- Ba3ZrTi2O9 (space group Cmmm), +3% uniaxial strain along [100], other dimensions held: GGA-PBE mean distance to the closest neighbouring atom 2.186 Å, shortest O–neighbor distance in the first coordination shell 1.995 Å, longest center-to-vertex distance in the O coordination polyhedron 2.152 Å
- LaSi$_{2}$NbO$_{8}$ (space group I-4m2), (100) biaxial strain, ε = +2.4%: LDA (remark: doubtful) reciprocal of the direction-averaged inverse hole effective mass 1.112 m0
- Cd$_{5}$S$_{3}$Se$_{2}$ (space group R3m), +1.5% [0001] uniaxial strain: Stillinger-Weber (force field) mean atomic volume 26.2 Å3/atom
- antifluorite SnMg$_{2}$ (space group Fm-3m): r2SCAN+D3(BJ) mean atomic volume 25.2 Å3/atom; vs experimental value: volume 25.80 Å³/atom (diffraction)
- SnGe (space group F-43m): PET-OMat-S (machine-learned potential) bulk modulus 43 GPa
- PbFCl-type CaFI: HSE calculated direct band gap 5.439 eV
- InSbSTe$_{2}$ (space group R3m): optB88-vdW ΔE$_{f}$ -0.31 eV per atom
- TiWSSe$_{3}$ (space group P3m1): GFN1-xTB (tight binding) (remark: without LO-TO splitting) highest phonon wavenumber at q = 0 (without LO–TO splitting) 403 1/cm
- BaCaTi2O6 (space group Amm2): PET-OMat-S+D3(BJ) (machine-learned potential) mean atomic volume 12.4 Å3/atom
- Ge$_{3}$Si$_{3}$N$_{8}$ (space group C2), (010) biaxial strain, ε = +2%: GGA-PBEsol CBM effective mass 0.35 m0
- SnO (space group Cmc21), at 2 GPa: LDA CBM effective mass 0.23 m0
- VLiNCl (space group P-6m2): PBE+D3(BJ) DOS within ~0.2 eV of E$_{F}$ 0.460 states/eV per atom, spin polarisation in the vicinity of the Fermi level 14.39 %, largest local spin magnetic moment μ$_{spin}$ 0.733 Bohr magnetons